* Cd8SeS3Te4 (P3m1): DFT (PBE) (remark: doubtful: it includes the strain energy of another functional's geometry) formation energy from the elements -0.51 eV atom⁻¹
* ScAlO3 (R3c): r2SCAN meta-GGA formation energy from the elements -3.58 eV atom⁻¹
* ZnSiN2 (R3m): PET-MAD-S 1.6+D3(BJ) (machine-learned potential) formation energy from the elements -0.74 eV atom⁻¹
* TaSn2S3Se3 (Cm): PET-OMAD-S (machine-learned potential) (remark: doubtful: it includes the strain energy of another functional's geometry) formation energy from the elements -0.54 eV atom⁻¹
* Ta2NbCo3Ge2Si (Amm2): DFT (PBE) (remark: doubtful: it includes the strain energy of another functional's geometry) formation energy from the elements -0.39 eV atom⁻¹
* ScH2Cl (P6/mmm): DFT (PBE) formation energy from the elements -0.96 eV atom⁻¹
* Y2Sc2In3N7 (Imm2): PET-OMat-S (machine-learned potential) formation energy from the elements -0.92 eV atom⁻¹
* RbKNb2O6 (Amm2): MACE-MPA-0 (machine-learned potential) formation energy from the elements -2.56 eV atom⁻¹
* HfTiSi4 (F222): DFT (PBEsol) formation energy from the elements -0.62 eV atom⁻¹
* Ba2Pd7Hg3O14 (C2/m): r2SCAN meta-GGA (remark: doubtful: it includes the strain energy of another functional's geometry) formation energy from the elements -0.98 eV atom⁻¹
* NiPt (P-6m2): AM05 (remark: doubtful: it includes the strain energy of another functional's geometry) formation energy from the elements 0.00 eV atom⁻¹; vs experiment: NiPt (P4/mmm): formation enthalpy -19 kJ/mol (298 K, calorimetry)
* ZnAgZr4 (Cmmm): PET-OMAD-S (machine-learned potential) formation energy from the elements -0.14 eV atom⁻¹
* Ga3Al3Sb3Bi2As (Cm): DFT (PBE) formation energy from the elements -0.12 eV atom⁻¹
* CeTiS2 (R-3m): DFT (PBEsol) formation energy from the elements -1.70 eV atom⁻¹
* Ni6CdHg2Pb3 (P-6m2): PET-OMat-S (machine-learned potential) formation energy from the elements 0.08 eV atom⁻¹
* GaAl2As3 (Imm2): PET-OMAD-S (machine-learned potential) formation energy from the elements -0.39 eV atom⁻¹
* TlBiSeTe (R3m): optB88-vdW (remark: doubtful: it includes the strain energy of another functional's geometry) formation energy from the elements -0.39 eV atom⁻¹
* monoclinic Cu2GeS3: PET-MAD-S 1.6 (machine-learned potential) formation energy from the elements -0.44 eV atom⁻¹; vs experiment: formation enthalpy -0.3691 eV/atom (298 K, EMF)
* WMoSe3Te (P2/m): DFT (PBE) (remark: doubtful: it includes the strain energy of another functional's geometry) formation energy from the elements -0.48 eV atom⁻¹
* Tl8C4Te2SeS (R3m): PET-MAD-S 1.6 (machine-learned potential) formation energy from the elements 0.73 eV atom⁻¹
* ZrTiGe2O8 (Immm): DFT (PBEsol) formation energy from the elements -2.47 eV atom⁻¹
* CdCl2 (R-3m), two-dimensional (2D) nanosheet, 1-layer slab: PBEsol+D3(BJ) (remark: doubtful: it includes the strain energy of another functional's geometry) formation energy from the elements -1.11 eV atom⁻¹
* PdPtSe2S2 (P-1): DFT (PBEsol) formation energy from the elements -0.29 eV atom⁻¹
* ScGaAl2P4 (Pm): rSCAN (remark: doubtful: it includes the strain energy of another functional's geometry) formation energy from the elements -0.77 eV atom⁻¹
* SnGe (Pmma): DFT-LDA (remark: doubtful: it includes the strain energy of another functional's geometry) formation energy from the elements 0.06 eV atom⁻¹
* ZnAg3 (P63/mmc): MACE-MPA-0 (machine-learned potential) formation energy from the elements -0.03 eV atom⁻¹
* VTaO4 (Pmma): r2SCAN meta-GGA (remark: doubtful: it includes the strain energy of another functional's geometry) formation energy from the elements -2.75 eV atom⁻¹
* ZrMoS4 (Pmmn), two-dimensional (2D) nanosheet, 1-layer slab: DFT-LDA formation energy from the elements -1.16 eV atom⁻¹
* BiSbBr6 (C2), two-dimensional (2D) nanosheet, 1-layer slab: vdW-DF-cx formation energy from the elements -0.88 eV atom⁻¹
* W2Mo2S7Se (P3m1): rSCAN (remark: doubtful: it includes the strain energy of another functional's geometry) formation energy from the elements -0.94 eV atom⁻¹
* HfZrN2S (Cm): MACE-MPA-0+D3(BJ) (machine-learned potential) formation energy from the elements -1.76 eV atom⁻¹
* Pt3Se4S2, two-dimensional (2D) nanosheet: DFT (PBE) formation energy from the elements -0.39 eV atom⁻¹